First-principles data

DFT-LDA run on Hf₂ZrSe₆ (C2/m, monoclinic), neutral antisite Zr on the Hf sublattice (Zr_Hf), periodic cell with 27 atoms finished: theoretical widest band gap in the vicinity of the Fermi level = 0.333 eV, theoretical highest occupied to lowest unoccupied eigenvalue gap = 0.333 eV
DFT (PBEsol) run on rutile TiO2 (P42/mnm) finished: theoretical widest band gap in the vicinity of the Fermi level = 1.850 eV, theoretical highest occupied to lowest unoccupied eigenvalue gap = 1.850 eV [lab value: band gap = 3.0 eV (rutile, direct)]
HSE06 hybrid DFT run on ordered Ge₀.₅Si₀.₅O₂ (I4̄, tetragonal), Al at the Si position (Al_Si), +2.25% biaxial strain in the (001) plane, 1/4 doping finished: theoretical widest band gap in the vicinity of the Fermi level = 5.485 eV, theoretical highest occupied to lowest unoccupied eigenvalue gap = 0.000 eV, net spin magnetic moment per cell = 1 μ_B, maximum atom-resolved spin moment = 0.206 μ_B
HSEsol run on tungsten disulfide, neutral S-site vacancy (V_S) in a sheet, +1.2% in-plane biaxial strain, 36-atom supercell finished: theoretical widest band gap in the vicinity of the Fermi level = 1.842 eV, theoretical highest occupied to lowest unoccupied eigenvalue gap = 1.842 eV
DFT (PBE) run on SnSiO4 (C2221), neutral Si vacancy, 24-atom cell finished: theoretical widest band gap in the vicinity of the Fermi level = 1.071 eV, theoretical highest occupied to lowest unoccupied eigenvalue gap = 1.071 eV
WC run on KNaTe (Pnma, orthorhombic), neutral interstitial K (Kᵢ), periodic cell with 24 atoms finished: theoretical widest band gap in the vicinity of the Fermi level = 1.988 eV, theoretical highest occupied to lowest unoccupied eigenvalue gap = 0.000 eV
PBE0@PBE run on InGa₂Al₃N₆ (Cm, monoclinic) finished: theoretical widest band gap in the vicinity of the Fermi level = 3.858 eV, theoretical highest occupied to lowest unoccupied eigenvalue gap = 3.858 eV
DFT (PBEsol) run on ordered Mg₀.₅Cd₀.₅Se (I4̄2d, tetragonal), Cl at the Se position (Cl_Se), sublattice concentration 1/16 (remark: doubtful) finished: theoretical widest band gap in the vicinity of the Fermi level = 1.410 eV
DFT (PBEsol) run on ordered Ga₀.₅Al₀.₅As (P1, triclinic) finished: theoretical widest band gap in the vicinity of the Fermi level = 0.837 eV, theoretical highest occupied to lowest unoccupied eigenvalue gap = 0.837 eV
mBJ run on ordered Si₂.₅Ge₀.₅N₄ (Pm, monoclinic) finished: theoretical widest band gap in the vicinity of the Fermi level = 5.375 eV, theoretical highest occupied to lowest unoccupied eigenvalue gap = 5.375 eV
r2SCAN+rVV10 run on M'-YTaO4 (P2/c), neutral Y vacancy, 24-atom cell finished: theoretical widest band gap in the vicinity of the Fermi level = 3.079 eV, theoretical highest occupied to lowest unoccupied eigenvalue gap = 0.674 eV [lab value: YTaO4 (P2/c): optical gap = 5.1 eV (at an unstated temperature, from absorption and luminescence, on a powder)]
optB88-vdW run on InAlPAs (P3m1, trigonal) finished: theoretical widest band gap in the vicinity of the Fermi level = 0.956 eV, theoretical highest occupied to lowest unoccupied eigenvalue gap = 0.956 eV
HSE06 hybrid DFT run on Si7Ge6Sn (Cm) finished: theoretical widest band gap in the vicinity of the Fermi level = 0.657 eV, theoretical highest occupied to lowest unoccupied eigenvalue gap = 0.657 eV
r2SCAN meta-GGA run on MgTiN₂ (Pnma, orthorhombic), vanadium at the Ti position, 12.5% V substitution finished: theoretical widest band gap in the vicinity of the Fermi level = 0.313 eV, theoretical highest occupied to lowest unoccupied eigenvalue gap = 0.313 eV
WC run on Sc₂O₂Se (I4/mmm, tetragonal), I at the Se position (I_Se), sublattice concentration 1/5 finished: theoretical widest band gap in the vicinity of the Fermi level = 1.263 eV, theoretical highest occupied to lowest unoccupied eigenvalue gap = 0.000 eV
r2SCAN meta-GGA run on Hf₂Si₃C₅ (P3m1, trigonal) finished: theoretical widest band gap in the vicinity of the Fermi level = 1.375 eV, theoretical highest occupied to lowest unoccupied eigenvalue gap = 1.375 eV
HSE06 hybrid DFT run on ScGaAl₂O₆ (R3, rhombohedral), In at the Ga position (In_Ga), sublattice concentration 1/4 finished: theoretical widest band gap in the vicinity of the Fermi level = 6.095 eV, theoretical highest occupied to lowest unoccupied eigenvalue gap = 6.095 eV
DFT (PBEsol) run on YSc₅N₆ (P2/m, monoclinic), neutral Sc-site vacancy (V_Sc) (site 1 of 3), periodic cell with 24 atoms (remark: doubtful: the moment doesn't fit the electron count, so bands are partly filled on this k-mesh) finished: theoretical widest band gap in the vicinity of the Fermi level = 0.468 eV, theoretical highest occupied to lowest unoccupied eigenvalue gap = 0.000 eV
HSE06 hybrid DFT run on NiBi2TiS6 (R3), Ge substituting for Bi (site 2 of 2), 1 in 8 (remark: not the ground state) finished: theoretical widest band gap in the vicinity of the Fermi level = 0.666 eV, theoretical highest occupied to lowest unoccupied eigenvalue gap = 0.305 eV, net spin magnetic moment per cell = 7 μ_B, maximum atom-resolved spin moment = 1.502 μ_B
DFT (PBE) run on matlockite-type BaFCl (P4/nmm), neutral Cl vacancy, 24-atom cell finished: theoretical widest band gap in the vicinity of the Fermi level = 4.688 eV, theoretical highest occupied to lowest unoccupied eigenvalue gap = 0.220 eV
r2SCAN meta-GGA run on Al3SbP2 (Cc), neutral Sb vacancy, 36-atom cell finished: theoretical widest band gap in the vicinity of the Fermi level = 0.738 eV, theoretical highest occupied to lowest unoccupied eigenvalue gap = 0.113 eV
SCAN run on ordered Mg₀.₅Zn₀.₅O (P3m1, trigonal), Ga at the Zn position (Ga_Zn), sublattice concentration 1/9 finished: theoretical widest band gap in the vicinity of the Fermi level = 2.065 eV, theoretical highest occupied to lowest unoccupied eigenvalue gap = 0.000 eV [lab value: Mg0.5Zn0.5O (alloy): band gap = 4.5 eV (film)]
LDA+SOC run on ordered Zr₀.₂₅Ti₀.₇₅O₂ (Pm, monoclinic), F at the O position (F_O) (site 6 of 8), 12.5% F substitution finished: theoretical widest band gap in the vicinity of the Fermi level = 3.368 eV, theoretical highest occupied to lowest unoccupied eigenvalue gap = 0.000 eV
LAK run on NaLi₂PS₄ (I4̄, tetragonal) finished: theoretical widest band gap in the vicinity of the Fermi level = 2.986 eV, theoretical highest occupied to lowest unoccupied eigenvalue gap = 2.986 eV